Computed values

Formula	Symmetry	Case	expt.	Method	Remark	Result
ReSnS₂Te₂	No. 44	-	-	PET-OMat-S (machine-learned potential)	-	volume 28.6 Å³/atom
In₂AlP₂Sb	No. 119	+0.75% equibiaxial strain in (001)	-	PBE	-	lowest optical phonon at the zone centre (negative if imaginary) 42.48 cm⁻¹
Fe4GeSi3	R3	-	-	AM05	doubtful: it includes the strain energy of another functional's geometry	formation energy -0.55 eV/atom
CaH₂	No. 225	-	-	AM05	without LO-TO splitting	highest zone-center phonon 922 cm-1
Fe₂CoNi₂	No. 166	-	-	PBE	doubtful: it includes the strain energy of another functional's geometry	formation energy 0.03 eV/atom
HfNbSe₄	-	nanosheet	-	PBE	-	formation energy -1.08 eV/atom
CsPbClBr₂	No. 123	uniaxial ε_[100] = -4.5%, ε_⊥ = 0	unstrained CsPbClBr2 (alloy, Pnma): band gap = 2.59 eV	PBE	-	computed smallest direct gap 1.363 eV
TaTi₃Si₄	No. 47	-	-	LDA	-	volume 14.2 Å³/atom
Sr2HfSnO6	Fm-3m	-	-	PBE	-	electron effective mass 0.34 m_e
NiCu	Cmmm	-	-	LDA	-	volume 10.5 Å³/atom
InAl3	P-6m2	on the lattice of CdAl3	-	LDA	doubtful	density of states within about 0.2 eV of the Fermi level 0.409 states/eV per atom; mean Fermi velocity 12.04 10⁵ m/s
PbSe	-	sheet, on the lattice of SnSe	-	PW91	doubtful: a control may not isolate what it is meant to, or may not be quite as described; without LO-TO splitting	highest zone-center phonon 162 cm-1